Calculated properties

GGA-PBEsol gives As2O2Te (#160) (remark: doubtful: it includes the strain energy of another functional's geometry) an enthalpy of formation of -0.36 eV atom⁻¹. GGA-PBEsol gives β-copper(II) diphosphate (#12) (under 12 GPa pressure) a volume of 10.0 Å³/atom. As measured, Cu2P2O7 (C2/m) at ambient pressure has a volume of 10.91 Å³/atom (diffraction). optB86b-vdW gives Cd2OS (P3m1) (+1.2% biaxial strain in the (0001) plane) a strain energy of 1.629 meV/atom and an average in-plane normal stress (+ tensile, − compressive) of 1.105 GPa. PET-MAD-S 1.6 (machine-learned potential) predicts that InScAl4N6 (#156) has a single-crystal elastic constant C44 of 68.38 GPa. HSE06@PBE gives Ga4Al2P3Sb3 (P-4m2) (+1.2% uniaxial strain along [110]) a calculated VBM–CBM gap of 0.83 eV. r²SCAN+rVV10 gives NaCuI2 (#166) a hole eff. mass (directional harmonic avg.) of 1.110 m₀. GGA-PBEsol predicts that RuCoAl2 (Fm-3m) (-1.6% uniaxial strain along [111]) has a volume of 12.2 Å³/atom. PBE+D3(BJ) gives In2Ga4AlP7 (#44) a hole eff. mass (directional harmonic avg.) of 0.250 m₀. GGA-PBE gives Hf3Zr2C2N3 (#160) (-0.8% equibiaxial strain in (0001)) a near-Fermi-level density of states (DOS, window half-width ≈ 0.2 eV) of 0.238 states/eV per atom, a strain energy of 2.669 meV/atom and an average in-plane normal stress (+ tensile, − compressive) of -4.210 GPa. r²SCAN predicts that wurtzite manganese mononitride (+2% equibiaxial strain in (0001)) has a near-Fermi-level density of states (DOS, window half-width ≈ 0.2 eV) of 0.589 states/eV per atom, a mean Fermi velocity ⟨v_F⟩ of 4.088 10⁵ m/s, a spin polarization around the Fermi energy of 2.24 % and a largest atomic spin magnetic moment of 2.281 Bohr magnetons. As measured, unstrained MnN (theta-MnN, tetragonally distorted NaCl type, I4/mmm) has an ordered moment of 3.3 μB (for Mn, 300 K, neutron powder diffraction). AM05 gives CuSe (F-43m) a bulk modulus of 77 GPa. GGA-PBE gives YInN2 (#139) a crystal density of 6.877 g/cm3, an average nearest-neighbor distance of 2.357 Å, a unit cell dimension a of 4.849 Å and a lattice constant c of 19.04 Å. GGA-PBEsol gives L10 TiGa (#123) a lowest zone-centre optic mode frequency (negative when imaginary) of 202.3 cm^-1. GGA-PBE predicts that β-cristobalite silicon(IV) oxide (#122) (under 2.5 GPa pressure) has a lowest zone-centre optic mode frequency (negative when imaginary) of 162.6 cm^-1 and a mean clamped-ion dielectric constant of 2.308. In experiments on SiO2 (amorphous) at ambient pressure, the electronic permittivity is 2.15 (high-frequency dielectric constant). r²SCAN predicts that ordered GeS0.5Te0.5 (#8) (+2% biaxial strain in (001), no Poisson relaxation) has a conduction-band effective mass of 0.25 m₀. r²SCAN+rVV10 predicts that Ba3Mn2O8 (R-3m) has a conduction-band effective mass of 1.68 m₀. PBE+D3(BJ) predicts that gallium monoselenide (#216) has a volume of 28.4 Å³/atom. In the lab, GaSe (P63/mmc) shows a volume of 24.13 Å³/atom (diffraction). rVV10 gives InB2N2P (Amm2) (remark: doubtful) a hole eff. mass (directional harmonic avg.) of 0.439 m₀. GGA-PBE gives NiHf2 (Fm-3m) a lowest zone-centre optic mode frequency (negative when imaginary) of 150.8 cm^-1. LDA gives delta-titanium(II) hydride (#225) a near-Fermi-level density of states (DOS, window half-width ≈ 0.2 eV) of 0.583 states/eV per atom and a mean Fermi velocity ⟨v_F⟩ of 1.911 10⁵ m/s. r²SCAN predicts that Ni3Pb2S2 (#166) (+1.5% equibiaxial strain in (0001)) has a unit cell dimension a of 5.711 Å, a lattice constant c of 13.46 Å, a crystal density of 8.581 g/cm3, an average nearest-neighbor distance of 2.353 Å, a d_min(S–first shell) of 2.166 Å and a first-shell S bond distance (max.) of 2.166 Å. Experimentally, unstrained Ni3Pb2S2 (shandite, β, R-3m) has a density of 8.867 g/cm³ (298 K, X-ray density). Experimentally, unstrained Ni3Pb2S2 (β, shandite, R-3m) has a = 5.576, c = 13.658 Å (298 K, natural specimen, X-ray diffraction). TPSS predicts that ordered Ge1.5Si1.5P4 (#6) has a calculated VBM–CBM gap of 0.00 eV. GGA-PBEsol gives Nb2CoNiSi2 (#166) a unit cell dimension a of 3.761 Å, a lattice constant c of 22.06 Å, a crystal density of 6.628 g/cm3 and an average nearest-neighbor distance of 2.382 Å. HSE06@PBE gives ordered AlAs0.5P0.5 (#115) a calculated VBM–CBM gap of 1.92 eV. GGA-PBE predicts that ordered Sn0.5Si0.5C (#156) (-1.2% equibiaxial strain in (0001)) has a volume of 13.1 Å³/atom. PBE+D3(BJ) predicts that BiNbCl8 (#12) (remark: without LO-TO splitting) has a highest Γ-point phonon frequency of 374 cm^-1. PBE+D3(BJ) predicts that ScSbSe2Te (#160) (remark: without LO-TO splitting) has a highest Γ-point phonon frequency of 255 cm^-1. GGA-PBEsol gives ZnS (P63mc) (+3% biaxial strain in the (0001) plane) a unit cell dimension a of 3.902 Å, a lattice constant c of 60.80 Å, a crystal density of 4.037 g/cm3, an average nearest-neighbor distance of 2.329 Å, a d_min(S–first shell) of 2.328 Å and a first-shell S bond distance (max.) of 2.364 Å. In experiments on unstrained ZnS (β, hexagonal 6mm, P63mc), the density is 4.1 g/cm³ (single crystal). GGA-PBEsol predicts that CrW2CN2 (#44) (remark: not the ground state) has a near-Fermi-level density of states (DOS, window half-width ≈ 0.2 eV) of 0.477 states/eV per atom, a spin polarization around the Fermi energy of 31.34 % and a largest atomic spin magnetic moment of 2.341 Bohr magnetons. GGA-PBE gives In2SbCl (#166) (under 2 GPa pressure) a volume of 29.0 Å³/atom. PBE+D3 gives ordered Sn0.25Ge0.75O2 (#71) (+2.4% [010] uniaxial strain) a hole eff. mass (directional harmonic avg.) of 1.377 m₀. MACE-MPA-0+D3(BJ) (machine-learned potential) gives ScIn2YN4 (#156) (+3% equibiaxial strain in (11-20)) a volume of 16.2 Å³/atom.